First-principles data

Ni2InSbO6 in R3 | r2SCAN+U | atomic volume: 11.2 Å³ per atom
rhombohedral Cs$_{4}$GeBr$_{3}$Cl$_{3}$ in R3c, no. 161 | r²SCAN | atomic volume: 41.1 Å³ per atom
orthorhombic Y$_{3}$MgN in Cmcm, no. 63 | r2SCAN+rVV10 | atomic volume: 23.5 Å³ per atom
rhombohedral ScZrCN in R3m, no. 160 | r²SCAN | atomic volume: 12.4 Å³ per atom
Ba3Sn2Te2 in R-3m | vdW-DF3-opt2 | atomic volume: 39.0 Å³ per atom
trigonal Sr$_{2}$PdC$_{3}$ in P3m1, no. 156 | r²SCAN | atomic volume: 21.0 Å³ per atom
rhombohedral CsY$_{3}$Zn$_{4}$Se$_{2}$ in R$\bar{3}$m, no. 166 | r²SCAN | atomic volume: 25.4 Å³ per atom
orthorhombic K$_{2}$NiSb$_{2}$ in Cmcm, no. 63 | r2SCAN+rVV10 | atomic volume: 30.4 Å³ per atom
hexagonal LaCuP in P6$_{3}$/mmc, no. 194 | r2SCAN+rVV10 | atomic volume: 19.8 Å³ per atom
Cr2O3 in Ia-3 | r2SCAN+U | atomic volume: 10.0 Å³ per atom; vs expt.: Cr2O3 (R-3c): volume 9.64 Å³/atom (diffraction)
LiLaSnS4 in Ama2 | r2SCAN+rVV10 | atomic volume: 23.6 Å³ per atom
Yb2Ge in Fm-3m | r²SCAN | atomic volume: 28.7 Å³ per atom; vs expt.: Yb2Ge (Pnma): volume 27.43 Å³/atom (diffraction)
trigonal HgTaO$_{3}$ in P$\bar{3}$1m, no. 162 | r2SCAN+D4 | atomic volume: 18.2 Å³ per atom
cubic TbHg$_{6}$Tl in Fm$\bar{3}$m, no. 225 | r²SCAN | atomic volume: 25.4 Å³ per atom
monoclinic Ge$_{2}$P$_{2}$S$_{6}$ in P2$_{1}$/c, no. 14 | r2SCAN+D4 | atomic volume: 22.7 Å³ per atom
dolomite-type CaSn(BO$_{3}$)$_{2}$ | r²SCAN | atomic volume: 11.0 Å³ per atom; vs expt.: volume 10.96 Å³/atom (diffraction)
tetragonal Na$_{2}$PtH$_{2}$ in I4/mmm, no. 139 | PBEsol | atomic volume: 14.0 Å³ per atom
monoclinic Cs$_{2}$BrCl$_{5}$ in P2$_{1}$/m, no. 11 | HSE06 | atomic volume: 37.2 Å³ per atom
BiSbSeS2 in P3m1 | r2SCAN+D4 | atomic volume: 26.7 Å³ per atom
monoclinic sodium azanide in C2, no. 5 | r2SCAN+D3 | atomic volume: 9.7 Å³ per atom; vs expt.: NaNH2 (Fddd): volume 11.79 Å³/atom (diffraction)
trigonal diarsenic tritelluride in P$\bar{3}$m1, no. 164 | rev-vdW-DF2 | atomic volume: 28.8 Å³ per atom; vs expt.: As2Te3 (C2/m): volume 28.25 Å³/atom (diffraction)
cubic NbCd$_{3}$ in Pm$\bar{3}$m, no. 221 | r²SCAN | atomic volume: 19.5 Å³ per atom; vs expt.: volume 18.72 Å³/atom (diffraction)
Na6MgCl8 in Fm-3m | r²SCAN | atomic volume: 23.1 Å³ per atom
rhombohedral SnNb$_{2}$S$_{4}$ in R$\bar{3}$m, no. 166 | r²SCAN | atomic volume: 20.7 Å³ per atom
tetragonal Mg$_{2}$Pt in P4/mmm, no. 123 | r²SCAN | atomic volume: 20.1 Å³ per atom
monoclinic Hf$_{2}$BeSi in P2$_{1}$/m, no. 11 | r²SCAN | atomic volume: 16.2 Å³ per atom
Zr3Al4C6 in R-3m | r²SCAN | atomic volume: 12.2 Å³ per atom; vs expt.: Zr3Al4C6 (R3m): volume 11.97 Å³/atom (diffraction)
MgGa2 in P-62m | r²SCAN | atomic volume: 18.3 Å³ per atom; vs expt.: MgGa2 (P63/mmc): volume 19.01 Å³/atom (diffraction)
tetragonal NaIr$_{2}$Si$_{2}$ in I4/mmm, no. 139 | r²SCAN | atomic volume: 16.3 Å³ per atom
orthorhombic silicon(IV) oxide in Cmc2$_{1}$, no. 36 | r2SCAN+rVV10 | atomic volume: 16.7 Å³ per atom; vs expt.: volume 16.90 Å³/atom (150 K, diffraction)
Ruddlesden–Popper Cs$_{2}$PbI$_{2}$Cl$_{2}$ | r2SCAN+rVV10 | atomic volume: 42.9 Å³ per atom
LiAlSi2S6 in C222 | r2SCANh | atomic volume: 20.8 Å³ per atom